First-principles data

Crystal  Space group  Case  Functional  Remark  Result  measured
Co3Ti15N11  P4/mmm  -  DFT-r2SCAN  -  shear modulus 151 GPa; Young's modulus 376 GPa  -
HgGaAlSiAs4  I-4  (001) surface  DFT-r2SCAN  -  γ_surf 0.7 J m-2  -
Ir3HfH  Pm-3m  -  DFT-r2SCAN  -  magnetic moment per atom 0.0 μB/atom  -
ScAlO3  P63mc  -  DFT-r2SCAN  -  volume per atom 10 A^3/atom  ScAlO3 (Pnma): volume = 9.30 Å³/atom (diffraction)
Hg2TlRbCl6  P4/mmm  -  HSEsol  -  formation energy -1.1 eV/atom  -
PdMgAs  F-43m  -  DFT (LDA)  -  bulk elastic modulus 103 GPa  -
MnGe7O16  Immm  -  DFT-HSE06  -  formation energy -1.7 eV/atom  -
claudetite (As2O3)  P21/c  -  r2SCAN+rVV10  -  magnetic moment per atom 0.0 μB/atom  -
Fe3Ni  Fm-3m  (110) surface  DFT-r2SCAN  -  WF 4.8 eV  -
NbTiS4  C2/m  -  rev-vdW-DF2  -  magnetic moment per atom 0.0 μB/atom  -
Sn5Au6  C2/c  -  DFT-r2SCAN  -  magnetic moment per atom 0.0 μB/atom  -
RhBiSe  Pbca  -  r2SCAN+rVV10  -  magnetic moment per atom 0.0 μB/atom  -
cubic perovskite strontium metasilicate  -  -  DFT-r2SCAN  -  bulk elastic modulus 228 GPa  bulk modulus = 211 GPa (diamond-anvil cell P-V data)
PdNa2H2  I4/mmm  spin-orbit: if heavy  DFT-r2SCAN  -  300 K resistivity of 8-nm-wide square nanowires from r2SCAN, corrected for spin-orbit interaction where applicable 65.1 μΩ-cm  -
double perovskite InCs2SbCl6  -  (331) surface plane  r2SCAN+rVV10  perhaps lowered by a distortion  γ_surf 0.2 J m-2  -
In2Sc6O  Fm-3m  (110) surface plane  DFT-r2SCAN  -  WF 3.4 eV  -